DFT results

We ran DFT (PBE) on the (11-20) surface of Be (P63/mmc) (6.8 Å film) and found that its mean nearest-neighbor separation is 2.155 Å, its vertical distance between the film's topmost and bottommost nuclei is 5.476 Å and its minimum nearest-neighbour distance is 2.150 Å.
We ran DFT (PBE) on the P_C defect in Al2CS (No. 160) (-3.6% biaxial strain in the (0001) plane (indexed on the ordered cell), 1 in 7) and found that its substitution energy is 0.2 eV.
We ran optB88-vdW on a (10-10) slab of GaN (gallium nitride) (t_film = 5.6 Å) (remark: doubtful: it includes the strain energy of another functional's geometry) and found that its E_surf is 1.7 J m-2.
When La2Co3 intermetallic (No. 64) is calculated with r2SCAN+rVV10, the density of states within about 0.4 eV of the Fermi energy is 0.757 states/eV per atom, the spin polarisation of the electronic states near the Fermi level is -10.85 % and the largest local spin magnetic moment μ_spin is 1.536 μ_B. As measured, it has an ordered moment of 0.35 μB (powder, for Co, neutron diffraction).
We ran DFT-LDA on a (010) slab of AlBN2 (No. 8) (t_film = 5.4 Å) and found that its ionization potential is 5.3 eV.
We ran DFT (PBE) on InGaPSb (No. 25) and found that its unit-cell edge length a is 4.250 Å, its unit-cell parameter b is 4.313 Å and its cell length c is 6.133 Å.
When MgPd3N3F3 (No. 6) is calculated with PET-MAD-S 1.6 (machine-learned potential), the highest Gamma-point phonon wavenumber of the calculated cell is 756.6 1/cm.
We ran vdW-DF-C09 on a (11-20) slab of δ-WN (t_film = 10.0 Å) and found that its work function φ is 4.3 eV. Experiment gives WN (phase not stated) a work function of 5 eV.
When a (100) slab of WGe2 (tungsten germanide) (No. 139) (t_film = 8.4 Å) is calculated with optB86b-vdW (remark: doubtful: it includes the strain energy of another functional's geometry), the E_surf is 2.2 J m-2.
We ran MACE-MPA-0+D3(BJ) (machine-learned potential) on Si3GeC4 (P-43m) and found that its Hill-averaged shear modulus GH is 147.7 GPa, its Hill-averaged Young's modulus is 359.2 GPa, its E_mix (ref. SiC and GeC, both F-43m) is 7.307 meV atom⁻¹, its Poisson's ratio from the Hill-averaged bulk and shear moduli is 0.216, its estimated Vickers hardness (empirical correlation) is 22.30 GPa and its isotropic aggregate VP is 10.14 km s⁻¹.
We ran rev-vdW-DF2 on a sheet of SnGeSe4 (P2/m) (2 layers) and found that its work function φ is 5.9 eV.
We ran MACE-MPA-0 (machine-learned potential) on PdPtS2 (palladium platinum sulfide) (No. 10) and found that its ΔEf is -0.4 eV/atom.
When the (11-20) surface of NaNCO (R3m) (6.9 Å film) is calculated with DFT (PBE) (remark: doubtful: it includes the strain energy of another functional's geometry), the E_surf is 0.2 J m-2.
When YTi2AlN4 (yttrium titanium aluminum nitride) (No. 111) is calculated with PET-MAD-S 1.6 (machine-learned potential), the Hill-averaged shear modulus GH is 71.95 GPa, the Hill-averaged Young's modulus is 190.0 GPa, the highest Gamma-point phonon wavenumber of the calculated cell is 650.8 1/cm, the E_mix (ref. Y3AlN4 and Ti3AlN4, both P-43m) is 31.54 meV atom⁻¹, the Poisson's ratio from the Hill-averaged bulk and shear moduli is 0.320 and the isotropic aggregate VP is 7.958 km s⁻¹.
We ran PET-MAD-S 1.6 (machine-learned potential) on a (001) slab of CrB-type TaB (t_film = 6.3 Å) and found that its E_surf is 3.7 J m-2.
When a vanadium dopant on a titanium site in anatase TiO2 (No. 141) (10% V doping, +0.75% biaxial strain in the (001) plane) is calculated with DFT (PBEsol), the unit-cell edge length a is 3.801 Å, the cell length c is 9.420 Å, the average bond length at the dopant site (6 nearest neighbors) is 1.918 Å and the change in cell volume per atom is -0.630 %.